Q: What does HSE give for Bi₃SbS₃Te₃ in #6?
A: The calculated band gap is 0.81 eV.

Q: What does BLYP give for NiPt3Si8 in Pm-3m (+2.4% biaxial strain in the (110) plane)?
A: The calculated band gap is 0.00 eV.

Task: estimate the GGA-PBEsol result for RaSb₂O₆ in #162 (+1.5% biaxial strain in the (0001) plane).
Answer: strain energy per atom 5.250 meV atom⁻¹ and avg. in-plane stress (+ = tension) 3.560 GPa

Task: estimate the HSE result for NdPd₂Ge₂ in #139.
Answer: magnetic moment 0.72 Bohr magnetons per atom

Q: What does GGA-PBEsol give for ordered PbS₀.₂₅Se₀.₅Te₀.₂₅ in #99 (remark: without LO-TO splitting)?
A: The ω_max(Γ) is 189 cm-1.

As measured, Np3Tl (Pm-3m) has a volume of 26.16 Å³/atom (diffraction).
Q: What does LDA give for Np₃Tl in #221 (remark: doubtful)?
A: The atomic volume is 20.5 Å^3/atom.

Q: What does AM05 give for Ni₂CuAl₃ in #156?
A: The electronic DOS in a window of about ±0.2 eV centered on the Fermi energy is 0.447 states/eV per atom.

Q: What does HSE give for Au7Zn2 in P-31m?
A: The enthalpy of formation is -0.11 eV/atom.

Task: estimate the LDA result for FeMnO3 in P21/m (at 8 GPa).
Answer: electronic DOS in a window of about ±0.2 eV centered on the Fermi energy 0.489 states/eV per atom, spin polarisation near the Fermi level -59.32 % and highest spin magnetic moment among all atomic sites 3.623 μ_B

Task: estimate the PET-OMat-S (machine-learned potential) result for RhPt5Cu4 in P4/mmm.
Answer: C44 84.54 GPa, Poisson's ratio νH in the Hill approximation 0.341, longitudinal sound speed in the polycrystalline material 4.252 km/s, S-wave velocity of the polycrystalline material 2.086 km/s and elastic-constant Debye temperature TD 289.3 K

Task: estimate the r²SCAN result for Hf₂PdO in #63.
Answer: electronic DOS in a window of about ±0.2 eV centered on the Fermi energy 0.298 states/eV per atom

As measured, LuTaO4 (phase not stated) has a density of 9.75 g/cm³.
Task: estimate the r²SCAN result for lutetium tantalate in #36.
Answer: theoretical density 8.902 g/cc, nearest-neighbor distance averaged over all atoms 1.994 angstrom, cell parameter a 3.819 angstrom, b lattice parameter 15.31 angstrom, lattice parameter c 5.360 angstrom and Lu-site bond length averaged over the 9 nearest neighbours 2.569 angstrom

Q: What does HISS give for InLaAu₂Zn₂ in #12?
A: The atomic volume is 21.1 Å^3/atom.

Q: What does LAK give for SrLaZn₂Si₂ in #164 (+1.5% biaxial strain in the (0001) plane)?
A: The electronic DOS in a window of about ±0.2 eV centered on the Fermi energy is 0.363 states/eV per atom.

Q: What does r²SCAN give for Fr₂PdF₅ in #123 (+1% biaxial strain in the (001) plane)?
A: The atomic volume is 23.6 Å^3/atom.

Task: estimate the LAK result for In₂CrO₆ in #121.
Answer: atomic volume 12.6 Å^3/atom

Task: estimate the HSE result for Bi₂VAsO₈ in #82 (on the lattice of Y2VAsO8).
Answer: threshold energy for strong absorption (10 per micrometer) 3.433 eV, optical reflectivity at a wavelength of 589 nm 17.55 %, refractive index at 589 nm 2.442, Im(ñ) at 589 nm 0.000, refractive index at 193 nm 2.625 and Im(ñ) at 193 nm 0.986

Task: estimate the r²SCAN result for BaNi₃Si in #129.
Answer: C33 152.8 GPa, C44 47.77 GPa, Poisson's ratio νH in the Hill approximation 0.337, longitudinal sound speed in the polycrystalline material 4.536 km/s, S-wave velocity of the polycrystalline material 2.248 km/s and elastic-constant Debye temperature TD 292.0 K

Q: What does r2SCAN-L give for TiNi₂Pt in #123?
A: The electronic DOS in a window of about ±0.2 eV centered on the Fermi energy is 0.334 states/eV per atom and the average vF is 2.376 10⁵ m/s.

Experimentally, Ca2IrO4 (P-62m) has a volume of 11.70 Å³/atom (diffraction).
Q: What does LDA give for Ca2IrO4 in I4/mmm?
A: The atomic volume is 12.2 Å^3/atom.

Task: estimate the PET-OMat-S (machine-learned potential) result for Pd₂B in #140.
Answer: enthalpy of formation -0.09 eV/atom

Task: estimate the HSE result for ErPS₄ in #141.
Answer: magnetic moment 0.50 Bohr magnetons per atom

Q: What does GGA-PBEsol give for SrLi₂Ni in #63?
A: The bulk modulus B0 is 27 GPa.

Experimentally, unstrained UGe2 (orthorhombic, Cmmm) has an ordered moment of 1.5 μB (single crystal, for U).
Task: estimate the HSE result for uranium digermanide in #65 (+4.5% biaxial strain in the (100) plane).
Answer: electronic DOS in a window of about ±0.2 eV centered on the Fermi energy 0.421 states/eV per atom, spin polarisation near the Fermi level 10.00 % and highest spin magnetic moment among all atomic sites 1.825 μ_B